Simulation summary

We ran DFT (r2SCAN) on MnOs3 (P63/mmc, No. 194) and found that its formation energy from the elements is 0.03 eV per atom.

We ran DFT (r2SCAN) on Zr3AlO (Cmcm) and found that its theoretical density is 6.10 g/cm^3, its energy above the convex hull of competing phases is 3 meV atom⁻¹, its cohesive energy of the solid is 6.12 eV per atom and its density of states at the Fermi level is 0.48 per eV per atom.

We ran DFT (r2SCAN) on NbCuGa (Amm2) and found that its phonon-limited electrical resistivity at 300 K in the lowest-resistivity direction is 32.29 micro-ohm cm.

When the (10-1) surface of SrAs2S4 (P1) is calculated with r²SCAN+rVV10, the specific surface energy is 0.33 J/m2.

We ran DFT (LDA) on the (01-11) surface plane of Co2Ga3 (P-3m1, No. 164) (without spin polarization) and found that its specific surface energy is 1.73 J/m2.

When the (131) surface plane of ThRhCd2 (Cmcm, No. 63) is calculated with DFT (r2SCAN), the workfunction is 3.52 eV.

In experiments on Ba0.5Sr0.5TiO3 (alloy, Pm-3m), the smallest direct gap is 3.96 eV (film, optical transmittance). When ordered Ba0.5Sr0.5TiO3 (I4mm, No. 107) is calculated with hybrid DFT (HSE06), the calculated E_g^dir is 3.34 eV.

We ran hybrid DFT (HSE06) on wolframite-type magnesium tungsten oxide and found that its a-axis lattice thermal conductivity at 300 K (BTE, HSE06) is 6.06 W m-1 K-1, its HSE06-BTE κ_l ∥ b at 300 K is 4.45 W m-1 K-1, its lattice thermal cond. κ_latt ∥ c (T = 300 K, HSE06, Boltzmann eq.) is 8.91 W m-1 K-1, its cutoff MFP giving half of the total lattice thermal conductivity at 300 K by the BTE with the HSE06 hybrid functional is 24.0 nm, its average lattice thermal conductivity without isotope scattering at 300 K from the Boltzmann transport equation using HSE06 is 6.53 W m-1 K-1 and its fraction of the scattering of heat-carrying phonons arising from four-phonon (4ph) processes in an HSE06 Boltzmann transport calculation at 300 K is 4.8 %.

When the (10-1) surface plane of Nb9O21(AsO4) (C2, No. 5) is calculated with DFT (r2SCAN), the specific surface energy is 0.94 J/m2.

We ran Meep, on r²SCAN+D4 on Sb8Te3 (R-3m, No. 166) and found that its wire-grid polarizer extinction ratio at 193 nm is 8.3 dB and its transmission of the wire grid at 193 nm is 22 %.

When VReO4 (Cmmm) is calculated with DFT (r2SCAN), the formation energy from the elements is -2.09 eV per atom.

When La4GeTe3 (Cmmm, No. 65) is calculated with r²SCAN+rVV10, the bulk modulus K is 59 GPa.

When the (001) surface of SrAg2Bi2 (P4/nmm) is calculated with DFT-PBEsol, the workfunction is 4.54 eV.

We ran DFT (r2SCAN) on Sc5Ag2Si8 (Imm2, No. 44) and found that its magnetic moment per atom is 0.00 μ_B/atom.

We ran DFT (r2SCAN) on Pt3Bi2Se2 (C2/m, No. 12) and found that its theoretical density is 11.92 g/cm^3, its energy above the convex hull of competing phases is 26 meV atom⁻¹, its cohesive energy of the solid is 4.14 eV per atom and its density of states at the Fermi level is 0.27 per eV per atom.

In experiments on CuSe2 (Pa-3), the superconducting temperature is 2.4 K (pyrite, synthesized under high pressure). When pyrite-type copper diselenide is calculated with anisotropic Eliashberg theory in PBEsol, the superconducting transition temperature from anisotropic Eliashberg theory is 3.1 K.